DFT results

When SrAg4Sb4 in I4/m is calculated with PET-OMAD-S (machine-learned potential), the volume is 25.0 Å³/atom.

When La2AuCu in Pmc21 is calculated with r²SCAN, the volume is 26.4 Å³/atom.

When K₂NaP in P6₃/mmc is calculated with HSE06, the volume is 30.5 Å³/atom.

We ran PET-OMAD-S (machine-learned potential) on GeHfO₈Si₂ in P3 (-1.6% (0001) biaxial strain) and found that its volume is 18.2 Å³/atom.

We ran r2SCAN+D4 on delafossite CuLaO₂ in R3̄m (+1.6% (101̄0) biaxial strain) and found that its volume is 18.3 Å³/atom. In experiments on unstrained CuLaO2 (R-3m), the volume is 18.10 Å³/atom (diffraction).

We ran PBEsol on MgMn₂O₆Sn in R3 and found that its volume is 10.6 Å³/atom.

When Ag2HgSiS2Te2 in Aem2 is calculated with PBEsol, the volume is 26.7 Å³/atom.

We ran PET-OMat-S (machine-learned potential) on Co₃Ru₂Si₁₀ in R3̄m and found that its volume is 13.8 Å³/atom.

When CsGe₂PdRb in P6̄m2 is calculated with OFR2, the volume is 43.2 Å³/atom.

We ran r2SCAN+SOC on Nb₅Ti₄ in P3̄m1 and found that its volume is 17.5 Å³/atom.

We ran r2SCAN+D3(BJ) on C16H11IO in P1 and found that its volume is 10.9 Å³/atom.

We ran r²SCAN on CsNa₂Se₄V in I4̄2m and found that its volume is 31.9 Å³/atom.

We ran PET-OMat-S (machine-learned potential) on BW₂ in I4/mcm (under 9 GPa pressure) and found that its volume is 12.1 Å³/atom. As measured, BW2 (I4/mcm) at ambient pressure has a volume of 12.26 Å³/atom (diffraction).

We ran PBEsol on wurtz-stannite AgCd₂GaS₄ and found that its volume is 22.9 Å³/atom. In experiments on it, the volume is 23.30 Å³/atom (293 K, diffraction).

We ran LDA on Au₄CdNi in P4/mmm and found that its volume is 15.7 Å³/atom.

We ran PET-OMat-S (machine-learned potential) on MnP-type PdSi in Pnma (+2.25% uniaxial strain along [010]) and found that its volume is 15.1 Å³/atom. In the lab, unstrained PdSi (Pnma) shows a volume of 14.51 Å³/atom (diffraction).

When CN₃Nb₃Ti in R3m is calculated with r²SCAN, the volume is 10.6 Å³/atom.

When GaNZr₃ in Cmcm (-2% [001] uniaxial strain) is calculated with PET-OMAD-S (machine-learned potential), the volume is 16.6 Å³/atom.

We ran MACE-MPA-0 (machine-learned potential) on Li₃Se₄V in Imm2 and found that its volume is 26.3 Å³/atom.

We ran SevenNet-0 (machine-learned potential) on Al₂As₅BGa₂ in R3m (-2.4% [0001] uniaxial strain) and found that its volume is 21.2 Å³/atom.

We ran LDA on Mn2Au3 in I4/mmm (+1% biaxial strain in the (001) plane) and found that its volume is 15.7 Å³/atom.

When rock-salt SeY in Fm3̄m (under 1.5 GPa pressure) is calculated with PBEsol, the volume is 22.7 Å³/atom. When SeY (Fm-3m) at ambient pressure is measured, the volume is 23.76 Å³/atom (diffraction).

When CaMgO₆TaY in F4̄3m is calculated with PBEsol, the volume is 11.9 Å³/atom.

We ran rVV10 on C₄O₂S₄ in P2₁/c (under 1.5 GPa pressure) and found that its volume is 15.3 Å³/atom. Experiment gives C4O2S4 (P21/c) at ambient pressure a volume of 17.27 Å³/atom (293 K, diffraction).

When P2S2Se in Immm is calculated with MS-B86bl, the volume is 18.6 Å³/atom.

We ran PET-OMat-S (machine-learned potential) on Cu3AsTe4 in Pm and found that its volume is 27.3 Å³/atom.

We ran r²SCAN on Sn3SiO in Cmcm and found that its volume is 20.5 Å³/atom.

We ran r2SCAN+rVV10 on In2Ge3S3Te3 in R3m and found that its volume is 25.1 Å³/atom.

We ran MACE-MPA-0 (machine-learned potential) on B₃Ni₂ in P6₃/mmc (remark: doubtful: it relaxed to a cell whose proportions differ from the given one's by over 8%) and found that its volume is 8.2 Å³/atom.

We ran SevenNet-0 (machine-learned potential) on Cs₃FO₄Se in I4/mcm and found that its volume is 23.7 Å³/atom.

We ran rSCAN on BO₃Y in R3̄c and found that its volume is 11.8 Å³/atom. Experiment gives BO3Y (Cmcm) a volume of 10.89 Å³/atom (diffraction).

When BaScGa2O6 in R-3 is calculated with OFR2, the volume is 14.8 Å³/atom.